DFT-PBEsol predicts that ordered Ga0.5Al0.5N (space group P3m1) (P3m1 order with 25% unlike pairs) has a volume of 10.9 Å³ per atom.
MACE-MPA-0+D3(BJ) (machine-learned potential) predicts that ScCu2InO4 (space group P-3m1) (-1% uniaxial strain along [1-100]) has an energy relative to the unstrained cell of 0.632 meV/atom and a uniaxial stress, positive in tension of -1.517 GPa.
DFT-PBEsol predicts that magnesiochromite (magnesium chromite) (remark: not the ground state) has a shear modulus (Hill average) of 72.66 GPa, a Young's modulus (Hill average) of 192.8 GPa, an elastic constant C11 of 249.5 GPa, an elastic constant C12 of 154.0 GPa, an elastic constant C44 of 96.26 GPa and a largest spin moment on one atom of 2.404 μB. When it is measured, the ordered moment is 2.63 μB (for Cr, 4.2 K).
PBE+D3(BJ) predicts that Sb2SSeTe (space group R3m) (-0.75% biaxial strain in the (0001) plane) has a volume of 26.7 Å³ per atom.
MS2 gives CaTiO2S (space group P4/mmm) a volume of 14.8 Å³ per atom.
SevenNet-0 (machine-learned potential) gives Si4Ge3C (space group P-43m) (+1% uniaxial strain along [111]) an energy relative to the unstrained cell of 0.520 meV/atom and a uniaxial stress, positive in tension of 0.920 GPa.
DFT-PBE gives Mn2PtPd (space group Pmmm) a density of states within about 0.4 eV of the Fermi level of 0.500 states/eV per atom and a largest spin moment on one atom of 3.713 μB. In the lab, Mn2PtPd (alloy, P4/mmm) shows an ordered moment of 4.09 μB (for Mn, 296 K, neutron powder diffraction).
HSE06+D3(BJ) gives a free-standing 2D crystal of Bi3SbSe6 (remark: doubtful) an ionization potential of 6.05 eV.
WC predicts that TlGa2P3 (space group I-4m2) (remark: doubtful: the gap is so narrow that the bands may be inverted) has a mean electron effective mass of 0.02 electron masses.
DFT-r2SCAN gives NbPbS2 (space group P63/mmc) a volume of 22.0 Å³ per atom.
DFT-PBE predicts that CoPtB2 (space group Amm2) has a density of states within about 0.2 eV of the Fermi level of 0.445 states/eV per atom and a mean Fermi velocity of 3.819 10⁵ m/s.
PET-OMat-S+D3(BJ) (machine-learned potential) predicts that YSc2N3 (space group C2/m) has a shear modulus (Hill average) of 142.5 GPa, a Young's modulus (Hill average) of 340.5 GPa, a Poisson's ratio (Hill average) of 0.195, a longitudinal speed of sound in a polycrystal of 8.692 km/s, a transverse speed of sound in a polycrystal of 5.350 km/s and an elastic Debye temperature of 761.8 K.
DFT (LDA) gives Ba2TiVS6 (space group P-3m1) (remark: doubtful) a density of states within about 0.2 eV of the Fermi level of 0.354 states/eV per atom.
DFT-PBEsol predicts that Sn4AlInN2 (space group P-6m2) has a volume of 19.3 Å³ per atom.
PET-OMat-S (machine-learned potential) predicts that TaRe (space group Cmmm) has a volume of 16.4 Å³ per atom.
DFT-r2SCAN gives rocksalt rubidium fluoride a mean electronic relative permittivity of 2.038, a long-wavelength refractive index (mean over directions) of 1.427 and a birefringence (extraordinary less ordinary index) of 0.000. As measured, it has an electronic permittivity of 1.93 and a refractive index of 1.396 (cubic, at 589 nm).